formula & space group & case & theory & calculated smallest direct gap [eV] & expt. \\
\hline
PtS$_2$ & P$\bar{3}$m1, #164 & nanosheet, 2-layer-thick film & MS2 & 1.478 & - \\
SrCaSi & Pnma & - & PBE+D4 & 0.397 & - \\
zircon-type HfSiO$_4$ (110) surface & - & 7.0 Å thick & PW91 & 4.330 & - \\
K$_4$ZnAs$_2$ (11$\bar{2}$0) surface & R$\bar{3}$m, #166 & 5.7 Å thick & PBEsol & 0.556 & - \\
In2AlP2As & P3m1 & - & PBE0@PBE & 2.171 & - \\
4H-CdI$_2$ & - & nanosheet, thickness 1 layer & r²SCAN+D4 & 3.119 & CdI2 (P63mc): smallest direct gap = 3.8 eV (at an unstated temperature, by optical reflectivity, on a single crystal) \\
ordered Al$_{0.5}$Ga$_{0.5}$N (100) surface & P$\bar{4}$m2, #115 & 4.7 Å thick & PBE0 & 3.444 & - \\
BaSrNF & R3m, #160 & - & PBE+D4 & 1.576 & - \\
Al$_3$PAs$_2$ (010) surface & Imm2, #44 & 6.0 Å thick & PBE & 0.542 & - \\
wurtzite BP & P6$_3$mc, #186 & - & HSE06@PBE & 3.594 & BP (F-43m): smallest direct gap = 4.25 eV (film, photo- and electroreflectance) \\
4H-ZnS (10$\bar{1}$0) surface & - & 16.7 Å thick & PBEsol+D3 & 2.006 & bulk ZnS (4H, P63mc): band gap = 3.85 eV \\
SiS2 & P21/c & sheet, 1 layer & SCAN & 3.869 & - \\
Sb2SeTe2 & R3m & - & HSE06@PBE & 0.242 & Sb2SeTe2 (alloy, R-3m): band gap = 0.38 eV (4.2 K, infrared transmission) \\
Sn$_2$GeSe$_6$ & R$\bar{3}$, #148 & nanosheet, 2-layer-thick film & HSE06 & 1.193 & - \\
Ge2N2O & Cmc21 & - & HSE06@PBE & 4.123 & - \\
MgSiN$_2$ & - & (110) slab, approximately 10 Å thick, indexed in the ordered unit cell, with Be on the outermost Mg sites & HSE06@PBE & 4.274 & - \\
rucklidgeite (PbBi$_2$Te$_4$) & - & nanosheet, 2-layer-thick film & optB88-vdW & 0.663 & - \\
CdCl$_2$ & R$\bar{3}$m, #166 & nanosheet, 2-layer-thick film & PBE+SOC & 3.721 & bulk CdCl2 (R-3m): band gap = 6.4 eV (single crystal, near-normal-incidence reflectance) \\
In6PN5 & P31m & (10-10) surface, 10.9 Å film & r2SCAN & 0.654 & - \\
ordered AlP$_{0.5}$As$_{0.5}$ & R3m, #160 & - & PBE+D4 & 2.227 & - \\
ordered InSe$_{0.5}$S$_{0.5}$ & Pmn2$_1$, #31 & - & PBEsol & 1.266 & - \\
Y$_2$O$_3$ (001) surface & P$\bar{4}$2$_1$c, #114 & 5.9 Å thick & PBEsol & 2.636 & bulk Y2O3 (cubic, Ia-3): band gap = 5.6 eV \\
Hg2Zn3S4Se & Imm2 & - & HSE06 & 1.559 & - \\
Bi$_3$SbTe$_6$ & Cm, #8 & - & HSE06+D3(BJ) & 0.437 & - \\